DFT results

CdGa2 in I4/mmm | HSE06 (remark: doubtful: it relaxed to a cell whose proportions differ from the given one's by over 8%) | calculated bandgap energy 0.00 eV
MoPO5 in C2/c, #15 | GGA-PBEsol | mean atomic volume 12.6 Å³ per atom; vs observed: MoPO5 (Cc): volume = 12.23 Å³/atom (300 K, diffraction)
RuSn2 in I4/mcm | PBEsol+DMFT | largest paramagnetic-state d-shell local moment at long times 0.119 Bohr magnetons | max. d-shell μ_inst 1.454 Bohr magnetons | quasiparticle mass enhancement 1.136
Rn in P6_3/mmc, #194 | r²SCAN+D3(BJ) (remark: doubtful: two programs disagree under rVV10) | mean atomic volume 66.2 Å³ per atom
In2AsSb in Pmn2_1, #31 | MACE-MPA-0 (machine-learned potential) | total-energy difference E − E(ordered Pmc21) 5.805 meV per atom
Rb2VCl2Br4 in I4/mmm, #139, parallel spins | GGA-PBEsol | mean atomic volume 29.2 Å³ per atom
Fe5Co2Pt in R3m, #160, same cell size and shape as Fe5Co2Ni | HSE06 | net magnetization 2.44 μB per atom
W2Re2S7Te in Pm, #6 | rVV10 | compression modulus 49 GPa